## rhombohedral MgHfN2 (R-3m, #166), at 7.5 GPa
hybrid DFT (HSE06) results
calculated bandgap: 2.17 eV

## NbTa (Cmmm), on the lattice of NbMo
DFT-PBEsol results
density of electronic states g(E) within roughly 0.2 eV on either side of the Fermi level: 1.290 states/eV per atom
Fermi velocity averaged over the Fermi surface: 5.796 10⁵ m/s
direction-averaged Drude plasma frequency: 9.523 eV
ρ0λ averaged over transport directions: 3.929 10⁻¹⁶ Ω m²

## BaPb2MgO (P4/mmm)
DFT (r2SCAN) results
density of electronic states g(E) within roughly 0.2 eV on either side of the Fermi level: 0.365 states/eV per atom
Voigt–Reuss–Hill shear modulus: 22.45 GPa
VRH Young's modulus: 57.84 GPa
C11: 81.82 GPa
C12: 27.57 GPa
C13: 17.46 GPa

## B8P5Sb3 (Pm)
DFT-PBEsol results
bulk modulus B0: 140 GPa

## Mg2Hf2Zr (I4/mmm)
hybrid DFT (HSE06) results
E_form: 0.04 eV per atom

## rhombohedral indium monoselenide
HSE06+D3(BJ) results
mean atomic volume: 28.1 Å3/atom

## orthorhombic Cu2Au (Immm, #71)
DFT-PBEsol results
ρ(300 K): 2.7 μΩ cm

## LaYCu2O4 (P-3m1), 1 + 1 superlattice
hybrid DFT (HSE06) results
E_form: -2.50 eV per atom

## cubic MgLaAg2 (Fm-3m, #225)
OFR2 results
density of electronic states g(E) within roughly 0.2 eV on either side of the Fermi level: 0.902 states/eV per atom
Fermi velocity averaged over the Fermi surface: 4.116 10⁵ m/s

## tetragonal thallium tetrafluoroaluminate (TlAlF4) (P4/mmm, #123)
PET-MAD-S 1.6 (machine-learned potential) results
mean atomic volume: 13.9 Å3/atom
experiment: volume 13.87 Å³/atom (diffraction)

## orthorhombic SnCGeSi5 (Pmm2, #25)
DFT-PBEsol results
Vickers hardness (empirical model): 7.859 GPa
isotropic aggregate VP: 6.488 km/s
isotropic aggregate VS: 3.713 km/s
ΘD (elastic): 461.1 K

## orthorhombic Fr2AsP2 (Fmmm, #69)
DFT-PBEsol results
average electron effective mass: 0.42 m₀

## trigonal AlAsSiSe (P3m1, #156), +1% uniaxial strain along [11-20]
optB88-vdW results
remark: without LO-TO splitting
ω_max(Γ): 488 cm-1

## CsRbTeF6 (P3)
OFR2 results
E_form: -2.45 eV per atom

## tetragonal Ta2WMo3 (P4/mmm, #123)
r2SCAN-L results
mean atomic volume: 16.5 Å3/atom

## trigonal Ti4CAs2N (P-3m1, #164)
DFT (r2SCAN) results
density of electronic states g(E) within roughly 0.2 eV on either side of the Fermi level: 0.480 states/eV per atom

## tetragonal Au4Cu3 (I4/mmm, #139)
EAM (force field) results
remark: doubtful: it relaxed to a cell whose proportions differ from the given one's by over 8%
Voigt–Reuss–Hill shear modulus: 32.73 GPa
VRH Young's modulus: 91.32 GPa
C11: 187.4 GPa
C12: 113.4 GPa
C13: 138.0 GPa
C33: 151.9 GPa

## Hf2TaMo3 (P4mm)
DFT-PBEsol results
C33: 292.7 GPa
C44: 35.79 GPa
direction-averaged Drude plasma frequency: 5.510 eV
Drude plasma frequency for light polarized in the basal plane: 6.249 eV
Drude plasma energy ħω_p along the c axis: 3.602 eV
ρ0λ averaged over transport directions: 7.705 10⁻¹⁶ Ω m²

## orthorhombic Cd2Hg2ZnSe5 (Imm2, #44)
Stillinger-Weber (force field) results
Voigt–Reuss–Hill shear modulus: 24.72 GPa
VRH Young's modulus: 64.50 GPa
ν (Hill average): 0.304
isotropic aggregate VP: 3.614 km/s
isotropic aggregate VS: 1.917 km/s
ΘD (elastic): 213.1 K

## chalcopyrite CuBSe2 (I-42d, #122)
hybrid DFT (HSE06) results
mean atomic volume: 17.0 Å3/atom

## TaAu4 (C2/m), on the lattice of VAu4
DFT (r2SCAN) results
density of electronic states g(E) within roughly 0.4 eV on either side of the Fermi level: 0.687 states/eV per atom
frequency of the highest optical mode at Γ in the computed cell: 154.5 cm-1

## trigonal LaCoPoO6 (P312, #149), +3% biaxial strain in the (0001) plane
DFT-PBEsol results
remark: doubtful
static εr: 21.5

## trigonal CdZn5S4Se2 (P3m1, #156)
DFT (LDA) results
E_form: -0.80 eV per atom

## monoclinic Sr2Au4ZnAgAl4 (C2/m, #12), at 2 GPa
hybrid DFT (HSE06) results
calculated bandgap: 0.00 eV